First-principles data

LAK run on stannic oxide (SnO₂) (Fd3̄m) finished: volume = 29 Å³ per atom; vs measured: SnO2 (P42/mnm): volume = 11.91 Å³/atom (diffraction)
SevenNet-0 (machine-learned potential) run on willemite-II Si3N4 (I-43d), -1% uniaxial strain along [001] finished: volume = 10 Å³ per atom; vs measured: unstrained Si3N4 (P63/m): volume = 10.39 Å³/atom (150 K, diffraction)
PBEsol run on Ga₆P₄SbAs (Cm) finished: volume = 22 Å³ per atom
LDA run on Mn₂CoPd (P4/mmm), uniaxial ε_[001] = +2%, ε⊥ = 0 finished: net magnetization = 2.2 Bohr magnetons per atom
MACE-MPA-0 (machine-learned potential) run on wolframite-type scandium niobate finished: bulk modulus = 156 GPa
PET-OMat-S+D3(BJ) (machine-learned potential) run on InB₇N₈ (Cmm2) (remark: without LO-TO splitting) finished: highest phonon wavenumber at q = 0 (without LO–TO splitting) = 1547 cm^-1
PBE run on GaAlAsSb (R3m) (remark: doubtful: it includes the strain energy of another functional's geometry) finished: heat of formation = -0.3 eV per atom
r²SCAN run on HgZn₅S₄Se₂ (Cm) finished: cell parameter a = 20.52 Å, lattice parameter b = 3.904 Å, unit-cell edge length c = 6.457 Å, density = 5.226 g/cm^3, average nearest-neighbor distance = 2.375 Å, angle between the a and c axes of the conventional cell = 90.40 °
LDA run on Sb₂OSe₂ (P4/nmm) finished: minimum optical phonon frequency ω_min at the Γ point (imaginary modes negative) = -55.80 cm^-1
PBEsol run on α-Sr₂CrO₄ (I4/mmm) (remark: not the ground state) finished: highest spin magnetic moment among all atomic sites = 1.649 μB
PET-MAD-S 1.6+D3(BJ) (machine-learned potential) run on 4H-silicon carbide (P6₃mc), -3% uniaxial deformation along [0001] finished: elastic strain energy = 15.02 meV atom⁻¹, uniaxial normal stress (compression negative) = -15.76 GPa
PBEsol run on Sn₃GeO₈ (C2/m), -0.8% uniaxial deformation along [010] finished: volume = 11 Å³ per atom